Within GGA-PBEsol, Ba2Sr2TiGeS8 (Pm) is found to have an average volume per atom of 26.0 A^3/atom.
C16H12N8Se2 (P-1) (at 3 GPa) was studied in PET-MAD-S 1.6+D3(BJ) (machine-learned potential), where its average volume per atom equals 9.1 A^3/atom.
Within MACE-MPA-0 (machine-learned potential), Au1 Mg1 Ru1 Ta1 (F-43m, cubic) is found to have an average volume per atom of 16.4 A^3/atom.
In2 Sc6 Sn1 Zn6 (C2/m, monoclinic) was studied in GGA-PBEsol, where its average volume per atom equals 18.7 A^3/atom.
Fe5 Si1 (P-3m1, trigonal) (-0.5% biaxial strain in the (0001) plane) was studied in PET-OMat-S (machine-learned potential), where its average volume per atom equals 11.1 A^3/atom.
Fe1 O1 Se1 (P2_1/c, monoclinic) (at 10 GPa) was studied in r²SCAN, where its average volume per atom equals 11.3 A^3/atom.
Within GGA-PBEsol, Al1 C2 Cr2 Ti1 (P6_3/mmc, hexagonal) is found to have an average volume per atom of 10.6 A^3/atom.
Within GGA-PBEsol, Al4 In2 P1 Sb5 (Cm, monoclinic) is found to have an average volume per atom of 29.4 A^3/atom.
Within r²SCAN, Ba4AgAu2Bi (R-3m) is found to have an average volume per atom of 35.5 A^3/atom.
Within GGA-PBEsol, kyanite (Al2SiO5) (-1.5% uniaxial strain along [010]) is found to have an average volume per atom of 9.2 A^3/atom. Experiment gives unstrained Al2SiO5 (P-1) a volume of 9.17 Å³/atom (298 K, diffraction).
Within LDA, Cd1 Ga2 Hf1 O6 (P-6m2, hexagonal) is found to have an average volume per atom of 12.2 A^3/atom.
ferberite (FeWO4) (P2/c) (+0.75% biaxial strain in the (001) plane) was studied in MACE-MPA-0 (machine-learned potential), where its average volume per atom equals 12.2 A^3/atom. Experiment gives unstrained FeWO4 (P2/c) a volume of 11.26 Å³/atom (diffraction).
HgZn4S2Te3 (R3m) was studied in Stillinger-Weber (force field), where its average volume per atom equals 25.7 A^3/atom.
Within r2SCAN+D3(BJ), Si6H12N3OP (R3m) is found to have an average volume per atom of 12.2 A^3/atom.
Within r2SCAN+D3(BJ), Bi3 In1 S6 (R3m, rhombohedral) is found to have an average volume per atom of 25.1 A^3/atom.
C3H5N9 (P-1, triclinic) (-2% biaxial strain in the (001) plane) was studied in rVV10, where its average volume per atom equals 9.5 A^3/atom. In the lab, unstrained C3H5N9 (P-1) shows a volume of 9.92 Å³/atom (150 K, diffraction).
Cd1 Ni1 Pt4 (P4/mmm, tetragonal) was studied in MACE-MPA-0 (machine-learned potential), where its average volume per atom equals 15.5 A^3/atom.
La4Zn3Cu (Pmm2) was studied in PET-OMat-S (machine-learned potential), where its average volume per atom equals 26.5 A^3/atom.
Within GGA-PBEsol, TlPbI3 (Cmcm) is found to have an average volume per atom of 39.7 A^3/atom. Measurements on it find a volume of 40.81 Å³/atom (diffraction).
ordered Ta0.5Nb0.5C (Pm, monoclinic) was studied in r²SCAN, where its average volume per atom equals 11.2 A^3/atom.
Within PET-OMat-S (machine-learned potential), TiV3Mn4 (Fmmm) is found to have an average volume per atom of 12.2 A^3/atom.
Hf2 N5 Nb1 Zr2 (R-3m, rhombohedral) was studied in HSE06, where its average volume per atom equals 11.5 A^3/atom.
B2Cl3I3 (P-6) (at 1 GPa) was studied in rev-vdW-DF2, where its average volume per atom equals 30.9 A^3/atom.
Within GGA-PBEsol, Cu3 La3 Sb4 (I-43d, cubic) is found to have an average volume per atom of 23.2 A^3/atom.
La1 Pb2 Ru2 Sr1 (P4mm, tetragonal) was studied in GGA-PBEsol, where its average volume per atom equals 25.7 A^3/atom.
Within PET-OMat-S (machine-learned potential), SrMn2Al9 (P6/mmm) (remark: doubtful: it relaxed to a cell whose proportions differ from the given one's by over 8%) is found to have an average volume per atom of 18.0 A^3/atom.
B1 Ga1 N2 (P-4m2, tetragonal) was studied in SCAN+rVV10, where its average volume per atom equals 8.3 A^3/atom.
Al2 Cu4 Ni1 (R-3m, rhombohedral) was studied in SevenNet-0 (machine-learned potential), where its average volume per atom equals 12.6 A^3/atom.
Within GGA-PBEsol, Mo1 Ta6 (I4/mmm, tetragonal) (-1.5% biaxial strain in the (110) plane) is found to have an average volume per atom of 17.0 A^3/atom.
Within LDA, Fe1 Sc2 Sn2 Tl4 (I4/mmm, tetragonal) (remark: doubtful) is found to have an average volume per atom of 22.2 A^3/atom.
cyclohexasulfur (S) (-0.75% biaxial strain in the (11-20) plane) was studied in rev-vdW-DF2, where its average volume per atom equals 22.4 A^3/atom. In the lab, unstrained S (R-3) shows a volume of 24.10 Å³/atom (diffraction).
Within GGA-PBEsol, Cd1 Ni3 (Pmm2, orthorhombic) is found to have an average volume per atom of 12.5 A^3/atom.